Computed values

Task: estimate the MACE-MPA-0 (machine-learned potential) result for In3ScO6 [R3].
Answer: elastic stiffness constant C44 63.54 GPa, polycrystalline Poisson's ratio ν (Hill average) 0.318, v_L (polycrystal) 6.239 km s⁻¹, polycrystalline shear wave velocity 3.224 km s⁻¹ and θ_D from elastic constants 457.9 K

Task: estimate the MACE-MPA-0 (machine-learned potential) result for AgBGe [P63/mmc] (remark: doubtful: it relaxed to a cell whose proportions differ from the given one's by over 8%).
Answer: elastic stiffness constant C44 5.37 GPa

Task: estimate the SevenNet-0+D3(BJ) (machine-learned potential) result for ScSb3Se3Te3 [R3m].
Answer: elastic stiffness constant C44 9.04 GPa and polycrystalline Poisson's ratio ν (Hill average) 0.375

Q: What does SevenNet-0 (machine-learned potential) give for In3GaAs2Sb2 [P3m1]?
A: The elastic stiffness constant C44 is 13.51 GPa.

Q: What does PET-OMat-S (machine-learned potential) give for Pd2Pt2Co3 [I4/mmm]?
A: The elastic stiffness constant C44 is 90.16 GPa, the polycrystalline Poisson's ratio ν (Hill average) is 0.327, the v_L (polycrystal) is 4.628 km s⁻¹, the polycrystalline shear wave velocity is 2.346 km s⁻¹ and the θ_D from elastic constants is 328.2 K.

Task: estimate the PET-OMAD-S (machine-learned potential) result for BAlAsSb [R3m].
Answer: elastic stiffness constant C44 40.85 GPa, polycrystalline Poisson's ratio ν (Hill average) 0.249, H_V (empirical estimate) 7.262 GPa, v_L (polycrystal) 5.497 km s⁻¹, polycrystalline shear wave velocity 3.180 km s⁻¹ and θ_D from elastic constants 384.2 K

Q: What does PBE+D4 give for In3SrNaP4 [P-43m]?
A: The elastic stiffness constant C44 is 9.36 GPa, the polycrystalline Poisson's ratio ν (Hill average) is 0.386, the v_L (polycrystal) is 4.043 km s⁻¹, the polycrystalline shear wave velocity is 1.740 km s⁻¹ and the θ_D from elastic constants is 193.4 K.

Q: What does PET-OMAD-S (machine-learned potential) give for CSi5 [P3m1]?
A: The elastic stiffness constant C44 is 52.28 GPa.

Task: estimate the PET-OMAD-S (machine-learned potential) result for ScBN2 [P4/mmm].
Answer: elastic stiffness constant C44 147.8 GPa

Q: What does PET-OMat-S (machine-learned potential) give for Sn3TiS4Te4 [R3m]?
A: The elastic stiffness constant C44 is 1.33 GPa.

Task: estimate the GGA-PBEsol result for iridium.
Answer: elastic stiffness constant C44 282.4 GPa
Experiment gives it a C44 of 256 GPa (fcc, 298 K).

Task: estimate the MACE-MPA-0 (machine-learned potential) result for BeZnS2 [P-6m2].
Answer: elastic stiffness constant C44 31.71 GPa

Task: estimate the rigid-ion Morse (force field) result for zinc metastannate [R32].
Answer: elastic stiffness constant C44 74.49 GPa, polycrystalline Poisson's ratio ν (Hill average) 0.296, v_L (polycrystal) 6.139 km s⁻¹, polycrystalline shear wave velocity 3.305 km s⁻¹ and θ_D from elastic constants 491.9 K

Task: estimate the PET-OMAD-S+D3(BJ) (machine-learned potential) result for Zn2PCl [P3m1].
Answer: elastic stiffness constant C44 8.44 GPa

Task: estimate the EAM (force field) result for Pt7Co6Fe [P4/mmm].
Answer: elastic stiffness constant C44 96.18 GPa, polycrystalline Poisson's ratio ν (Hill average) 0.372, v_L (polycrystal) 4.417 km s⁻¹, polycrystalline shear wave velocity 1.996 km s⁻¹ and θ_D from elastic constants 285.9 K

Task: estimate the SevenNet-0 (machine-learned potential) result for AgYOTe [R3m].
Answer: elastic stiffness constant C44 18.46 GPa, polycrystalline Poisson's ratio ν (Hill average) 0.422, v_L (polycrystal) 2.793 km s⁻¹, polycrystalline shear wave velocity 1.024 km s⁻¹ and θ_D from elastic constants 126.0 K

Q: What does PET-MAD-S 1.6 (machine-learned potential) give for AgCsF2 [P4/mmm]?
A: The elastic stiffness constant C44 is 5.40 GPa.

Task: estimate the MACE-MPA-0 (machine-learned potential) result for CrTiN2 [P4/mmm].
Answer: elastic stiffness constant C44 67.50 GPa, polycrystalline Poisson's ratio ν (Hill average) 0.318, v_L (polycrystal) 7.356 km s⁻¹, polycrystalline shear wave velocity 3.803 km s⁻¹ and θ_D from elastic constants 613.5 K

Task: estimate the optB88-vdW result for Ag [Fm-3m].
Answer: elastic stiffness constant C44 47.73 GPa, polycrystalline Poisson's ratio ν (Hill average) 0.372, v_L (polycrystal) 3.649 km s⁻¹, polycrystalline shear wave velocity 1.649 km s⁻¹ and θ_D from elastic constants 212.0 K
In experiments on it, the C44 is 46 GPa (fcc, single crystal), the Poisson's ratio is 0.37 (fcc, 298 K), the longitudinal speed of sound is 3600 m/s (typical value), the transverse speed of sound is 1.61 km/s (isotropic) and the Debye temperature is 225 K (fcc).

Task: estimate the DFT-LDA result for PtGeAs [F-43m].
Answer: elastic stiffness constant C44 22.73 GPa, polycrystalline Poisson's ratio ν (Hill average) 0.411, v_L (polycrystal) 4.131 km s⁻¹, polycrystalline shear wave velocity 1.604 km s⁻¹ and θ_D from elastic constants 206.6 K

Task: estimate the Stillinger-Weber (force field) result for ZnCd3SeTe3 [R3m].
Answer: elastic stiffness constant C44 19.21 GPa, polycrystalline Poisson's ratio ν (Hill average) 0.300, v_L (polycrystal) 3.652 km s⁻¹, polycrystalline shear wave velocity 1.952 km s⁻¹ and θ_D from elastic constants 206.9 K

Q: What does PET-OMat-S (machine-learned potential) give for ZnPdSrGe2 [I-4m2]?
A: The elastic stiffness constant C44 is 33.50 GPa, the polycrystalline Poisson's ratio ν (Hill average) is 0.306, the v_L (polycrystal) is 3.964 km s⁻¹, the polycrystalline shear wave velocity is 2.097 km s⁻¹ and the θ_D from elastic constants is 255.6 K.

Q: What does SevenNet-l3i5 (machine-learned potential) give for VTa4N5 [I4/m]?
A: The elastic stiffness constant C44 is 53.30 GPa, the polycrystalline Poisson's ratio ν (Hill average) is 0.400, the v_L (polycrystal) is 5.637 km s⁻¹, the polycrystalline shear wave velocity is 2.301 km s⁻¹ and the θ_D from elastic constants is 353.7 K.

Q: What does MACE-MPA-0 (machine-learned potential) give for barium aluminum niobate [P4/mmm]?
A: The elastic stiffness constant C44 is 107.4 GPa.

Task: estimate the GGA-PBEsol result for HgNaP [P6_3mc].
Answer: elastic stiffness constant C44 4.33 GPa and polycrystalline Poisson's ratio ν (Hill average) 0.323

Task: estimate the GGA-PBEsol result for SnAgNi2 [Fm-3m].
Answer: elastic stiffness constant C44 81.14 GPa and polycrystalline Poisson's ratio ν (Hill average) 0.395

Q: What does PET-OMat-S+D3(BJ) (machine-learned potential) give for Cd3SSeTe [P3m1]?
A: The elastic stiffness constant C44 is 11.91 GPa, the polycrystalline Poisson's ratio ν (Hill average) is 0.370, the v_L (polycrystal) is 3.480 km s⁻¹, the polycrystalline shear wave velocity is 1.581 km s⁻¹ and the θ_D from elastic constants is 172.0 K.

Task: estimate the PET-OMat-S+D3(BJ) (machine-learned potential) result for hexagonal gadolinia.
Answer: elastic stiffness constant C44 73.82 GPa

Task: estimate the SevenNet-l3i5+D3(BJ) (machine-learned potential) result for PbSi5N8 [R-3m].
Answer: elastic stiffness constant C44 164.8 GPa, polycrystalline Poisson's ratio ν (Hill average) 0.215, v_L (polycrystal) 8.843 km s⁻¹, polycrystalline shear wave velocity 5.329 km s⁻¹ and θ_D from elastic constants 830.0 K

Q: What does PET-MAD-S 1.6+D3(BJ) (machine-learned potential) give for Mg5S3Se2 [R3m]?
A: The elastic stiffness constant C44 is 15.62 GPa.

Q: What does MS2 give for platinum?
A: The elastic stiffness constant C44 is 68.88 GPa, the polycrystalline Poisson's ratio ν (Hill average) is 0.405, the v_L (polycrystal) is 4.175 km s⁻¹, the polycrystalline shear wave velocity is 1.665 km s⁻¹ and the θ_D from elastic constants is 228.3 K.
In the lab, it shows a C44 of 76.5 GPa (single crystal, 300 K), a Poisson's ratio of 0.39 (fcc, 293 K), a longitudinal speed of sound of 4080 m/s (fcc, 293 K), a transverse speed of sound of 1690 m/s (fcc) and a Debye temperature of 235 K (from the heat capacity).

Task: estimate the SevenNet-0+D3(BJ) (machine-learned potential) result for InScY6N8 [R-3m].
Answer: elastic stiffness constant C44 81.72 GPa, polycrystalline Poisson's ratio ν (Hill average) 0.278, v_L (polycrystal) 6.691 km s⁻¹, polycrystalline shear wave velocity 3.708 km s⁻¹ and θ_D from elastic constants 512.0 K